* VWO4 in P-1: HSEsol V/N 10.3 Å³/atom
* Pb2SeS in R-3m: DFT-HSE06 calculated minimum direct band gap 0.82 eV, volumetric mass density 7.78 g/cm^3, energy above the lowest-energy combination of other phases 5 meV per atom [experiment: PbS0.5Se0.5 (alloy, Fm-3m): band gap = 0.33 eV (300 K)]
* (11-20) Fe4CoNi2 surface in R-3m: DFT-r2SCAN surface energy σ 2.30 J m⁻²
* SrGdTiVO6 in P21: HSE06, on the structure from r²SCAN+U high-frequency dielectric constant ε∞ 5.04
* ZnBe2S3 in Imm2: DFT-r2SCAN V/N 16.0 Å³/atom
* SnGeTe2 in R3m: DFT-r2SCAN V/N 30.5 Å³/atom
* Ba3SnS in Cmcm: r²SCAN+rVV10 magnetic moment 0.00 Bohr magnetons per atom
* PtSnO4 in I41md, temperature: 300: DFT-HSE06 lattice contribution to the thermal conductivity at 300 K, maximum over all directions (Boltzmann transport, HSE06) 48.09 W/mK, HSE06-BTE average κ_lat at 300 K with no isotope scattering 36.59 W/mK, Γ_4ph/Γ_total of heat-carrying modes (300 K, BTE, HSE06) 7.0 %, phonon mean-free-path at a normalised accumulated thermal conductivity of 0.5 at 300 K (Peierls–Boltzmann equation, HSE06) 101.2 nm, κph(300 K) along a from HSE06 Boltzmann transport calculations 29.27 W/mK, κL along b at 300 K (BTE, HSE06) 29.27 W/mK
* Mg4V2O9 in P-3c1: r²SCAN, quasi-harmonic to first order direction-averaged linear expansion coefficient αL(300 K) computed with the r2SCAN functional 10.1 ppm/K, linear thermal expansivity α averaged from 300 K to 1000 K using the r2SCAN meta-GGA 12.1 ppm/K, Grüneisen γ (300 K, r²SCAN) 1.63, thermal pressure coefficient αK_T at 300 K calculated with r²SCAN 4.94 MPa/K
* TiO(SeO3) in C2/c: r²SCAN+D4 (remark: without LO-TO splitting) ω_max(Γ) 917 cm^-1
* YTiOsO6 in P312: HSE06, of the electrons alone, at long wavelengths refractive index (RI) 2.222, optical birefringence 0.335
* (SF3)(BF4) (trifluorosulfonium tetrafluoroborate) in P213, no spin: r²SCAN+rVV10 calculated energy gap 6.47 eV
* LuRuB2 in Pnma: DFT-r2SCAN V/N 11.9 Å³/atom [experiment: volume = 11.93 Å³/atom (diffraction)]
* Nb3TeIBr3Cl3 in P-3m1: r²SCAN+rVV10 V/N 26.7 Å³/atom
* (112) Mg6In2N surface in P4/mmm: DFT-r2SCAN E_vac − EF 3.89 eV
* NbRe2B in Cmcm: DFT-r2SCAN shear modulus μ 184 GPa, E-modulus 464 GPa
* CuZnS2 in P3m1: DFT-r2SCAN formation enthalpy -0.58 eV per atom
* Ag4Hf3S8 in P4332: DFT-r2SCAN magnetic moment 0.00 Bohr magnetons per atom
* B4AsP3 in I-42m: G0W0 from r²SCAN (with r²SCAN's spin-orbit coupling added) calculated direct QP gap (G₀W₀+SOC) 2.22 eV, calculated energy of the minimum direct gap above Eg in G₀W₀ with SO coupling 0.16 eV
* LiPb2 in P-3m1: DFT-r2SCAN volumetric mass density 8.61 g/cm^3, cohesion energy 2.56 eV per atom, electronic density of states at the Fermi level N(EF) 0.293 per eV per atom
* In2Sn2Sb3 in R-3m: rev-vdW-DF2 volumetric mass density 6.76 g/cm^3, energy above the lowest-energy combination of other phases 25 meV per atom, electronic density of states at the Fermi level N(EF) 0.47 per eV per atom
* Rb2In6As4Se in Fmm2: r²SCAN+rVV10 K0 39 GPa
* kesterite silver zinc tin sulfide: r²SCAN+rVV10 shear modulus μ 15 GPa, E-modulus 42 GPa
* CdBi2 in Pa-3: r²SCAN+rVV10 shear modulus μ 2 GPa, E-modulus 5 GPa